Computed values

Compound, Symmetry, Case, observed, Functional, Remark, Result
Te, Pm-3m, started as R-3m, -, LDA (VWN), doubtful: it includes the strain energy of another functional's geometry, energy relative to the C2/m structure -0.04 meV/atom
AsSc, F-43m, -, -, GW (G0W0 from PBE), -, computed smallest direct gap 2.415 eV
rhombohedral perovskite AlBiO3, -, -, -, HSE06@PBE, -, computed smallest direct gap 4.007 eV
MoSeTe, P-6m2, "+2.4% biaxial strain in (0001), no Poisson relaxation", -, LDA, -, computed band gap 0.31 eV
Mg2O3Zn, P-3m1, -1% [0001] uniaxial strain, -, GW (G0W0 from PBE), -, computed smallest direct gap 5.199 eV
AlGa2LaO6, R3, -, -, PBEsol, -, volume 10.8 Å³ per atom
CrO3Ru, R3c, -, -, PET-OMat-S (machine-learned potential), not the ground state, bulk modulus 202 GPa
Al2NP, P3m1, -, -, PBE+D3(BJ), -, density of states within about 0.4 eV of the Fermi level 0.188 states/eV per atom
BaGa2H2, P-3m1, -, volume = 17.40 Å³/atom (diffraction), r2SCAN+rVV10, -, volume 17.2 Å³ per atom
Al2Pb, Fm-3m, -, -, r2SCAN+D3(BJ), doubtful: it includes the strain energy of another functional's geometry, formation energy 0.55 eV per atom
A15 AsV3, -, +1% biaxial strain parallel to (110), -, r2SCAN, without LO-TO splitting, highest zone-center phonon 315 cm⁻¹
AlGa5N6, P3m1, "+2.4% biaxial strain in (0001), no Poisson relaxation", -, LDA, -, computed band gap 2.00 eV
AlAsIn7N7, Pm, -, -, PET-OMat-S (machine-learned potential), without LO-TO splitting, highest zone-center phonon 602 cm⁻¹
GeSb2Se4, R-3m, sheared by +2.25% between the [11-20] and [0001] axes, -, PBEsol, doubtful, density of states within about 0.2 eV of the Fermi level 0.347 states/eV per atom
tetragonal Ge3Ru2, -, +0.75% biaxial strain parallel to (001), "unstrained Ge3Ru2 (orthorhombic Ge3Ru2 type, Pbcn): density = 9.23 g/cm³ (X-ray density); unstrained Ge3Ru2 (tetragonal Ru2Si3 type, P-4c2): a = 5.709 Å (x-ray diffraction)", r2SCAN, -, lattice constant a 5.782 Å; lattice constant c 9.216 Å; density 9.054 g/cm³; mean distance to the nearest neighbour 2.420 Å; shortest distance from Ru to its first shell of neighbours 2.395 Å; longest distance from Ru to its first shell of neighbours 2.707 Å
CaFeH6Mg, F-43m, +1.5% biaxial strain parallel to (110), -, r2SCAN, -, "energy relative to the unstrained cell 1.480 meV/atom; mean in-plane stress, positive in tension 2.098 GPa"
Hf2S6Zr, C2/m, +1.5% biaxial strain parallel to (001), -, PBE+D3(BJ), -, volume 22.1 Å³ per atom
HfZrO4, Pc, +2% uniaxial strain along [010], -, AM05, -, volume 11.2 Å³ per atom
Co4NbTa, P-6m2, magnetic ordering: ferromagnetic, -, r2SCAN, doubtful, magnetic moment 0.82 μB per atom
AlCCrTa, P63mc, -, -, PET-OMat-S (machine-learned potential), -, formation energy -0.32 eV per atom
AlGaIn2P4, R3m, -1.2% [11-20] uniaxial strain, -, PBE, -, "hole mass (harmonic mean over directions) 0.196 m_e; energy relative to the unstrained cell 1.100 meV/atom; uniaxial stress, positive in tension -1.225 GPa"
MnRbTe2, I-4m2, -1.5% biaxial strain parallel to (001), -, PBEsol, -, volume 33.0 Å³ per atom
vacancy-ordered double perovskite Cl6K2Ti, Fm-3m, -, volume = 26.08 Å³/atom (diffraction), PBEsol, -, volume 25.5 Å³ per atom
CdHgTe2, R3m, -, -, PBE+D3(BJ), -, computed band gap 0.00 eV